Calculated properties

With LAK, we obtain for monoclinic AlAuPdMg2 (space group C2/c, #15) a density of states within about 0.4 eV of the Fermi level of 0.326 states/eV per atom.

With HSE, we obtain for orthorhombic NiZrGeSi (space group Pmn21, #31) a density of states within about 0.2 eV of the Fermi level of 0.193 states/eV per atom.

Calculations on tetragonal PtPd5V2 (space group I4/mmm, #139) with rev-vdW-DF2 yield a calculated band gap of 0.00 eV.

Calculations on rock-salt cadmium sulfide (-1% isotropic strain within the (001) plane) with SCAN+rVV10 yield a volume of 19.8 Å³/atom. In experiments on unstrained CdS (F-43m), the volume is 24.81 Å³/atom (diffraction).

With rMS-RPBEl, we obtain for tetragonal Cd4STe3 (space group I-42m, #121) a volume of 33.1 Å³/atom.

Calculations on hexagonal ZnNb5 (space group P-62m, #189) with r²SCAN yield a volume of 17.8 Å³/atom.

With GGA-PBEsol, we obtain for Ti2InS (space group R3m) (remark: without LO-TO splitting) a highest zone-center phonon of 427 cm-1.

Calculations on CdCoOS (space group P4/nmm) with GGA-PBEsol yield a bulk modulus of 93 GPa.

With HSEsol, we obtain for tetragonal CuIrMo6 (space group P4/mmm, #123) a calculated band gap of 0.00 eV.

Calculations on orthorhombic AlInPSb (space group Pmm2, #25) (at 6 GPa) with PBEsol+D3 yield a volume of 24.4 Å³/atom.

With DFT-LDA, we obtain for Ba6S5Te (space group C2/m) a hole mass (harmonic mean over directions) of 0.525 m_e.

With r²SCAN, we obtain for tetragonal AlIn6Sb7 (space group I-4m2, #119) a formation energy of -0.24 eV/atom.